First-principles data

| Formula | Symmetry | System | experiment | Theory | Remark | top zone-centre optical mode [1/cm] |
|---|---|---|---|---|---|---|
| rhombohedral Ag₂ZnIn | R3m | - | - | GGA-PBEsol | without LO-TO splitting | 183 |
| monoclinic WSeTe | Pm | - | - | r2SCAN+D3(BJ) | without LO-TO splitting | 283 |
| orthorhombic Al₄GeHfO₁₀ | Amm2 | - | - | SevenNet-0+D3(BJ) (machine-learned potential) | without LO-TO splitting | 871 |
| WC-type ruthenium monoboride | - | - | - | rev-vdW-DF2 | without LO-TO splitting | 539 |
| orthorhombic CuSn₂ | Pnnm | - | - | MACE-MPA-0 (machine-learned potential) | doubtful: it relaxed to a cell whose proportions differ from the given one's by over 8%; without LO-TO splitting | 188 |
| Ga2NP | R3m | - | - | GGA-PBEsol | without LO-TO splitting | 618 |
| orthorhombic Au₃In | Pmmn | - | - | r²SCAN | without LO-TO splitting | 153 |
| rhombohedral Cs₃Na₃P₂ | R-3m | - | - | PBEsol+D3 | without LO-TO splitting | 308 |
| rhombohedral MgGeN₂ (magnesium germanium nitride) | R3m | -0.5% uniaxial strain parallel to [0001] | - | PET-MAD-S 1.6 (machine-learned potential) | without LO-TO splitting | 859 |
| orthorhombic Rb₂P₂SO₅ | Imm2 | - | - | r²SCAN | without LO-TO splitting | 1253 |
| tetragonal Mg₂LaAg₂ | I4/mmm | - | - | GGA-PBEsol | without LO-TO splitting | 278 |
| trigonal AsNO | P3₂ | - | - | GGA-PBEsol | without LO-TO splitting | 971 |
| orthorhombic La₂Zn₂Sn | Immm | - | - | GGA-PBEsol | without LO-TO splitting | 190 |
| tetragonal Mg₅S₄Te | I-4m2 | +1% (001) biaxial strain | - | SG4 | without LO-TO splitting | 372 |
| orthorhombic CaHg | Cmcm | - | - | GGA-PBEsol | without LO-TO splitting | 167 |
| rhombohedral YCd₂PO₆ | R-3 | - | - | r²SCAN | without LO-TO splitting | 802 |
| trigonal MgBe₂As₂ | P-3m1 | - | - | r²SCAN | without LO-TO splitting | 488 |
| orthorhombic MgY₂Rh₂ | Immm | at 1.5 GPa | - | HSE | without LO-TO splitting | 329 |
| tetragonal Ba₂SrZn | P4mm | - | - | HSE | without LO-TO splitting | 99 |
| cubic Ni₂SiO₄ (dinickel orthosilicate) | Fd-3m | +1.5% (111) biaxial strain | unstrained Ni2SiO4 (Fd-3m): highest zone-centre phonon 848 cm⁻¹ (Raman) | GGA-PBEsol | without LO-TO splitting | 790 |
| rhombohedral NbAl₄ | R-3m | - | - | HSE | without LO-TO splitting | 360 |
| alpha-quartz germanium(IV) oxide | - | -0.8% uniaxial strain parallel to [1-100] | unstrained GeO2 (P3121): highest zone-centre phonon 960 cm⁻¹ (Raman) | GGA-PBEsol | without LO-TO splitting | 902 |
| tetragonal Hf₃Pt₃Ge₂C | I-4m2 | - | - | r²SCAN | without LO-TO splitting | 249 |
| hexagonal MnTe (manganese monotelluride) | P6₃mc | cell parameters taken from CdTe | MnTe (F-43m): highest zone-centre phonon 190 cm⁻¹ (film, 17 K, Raman scattering) | PET-OMat-S (machine-learned potential) | without LO-TO splitting | 142 |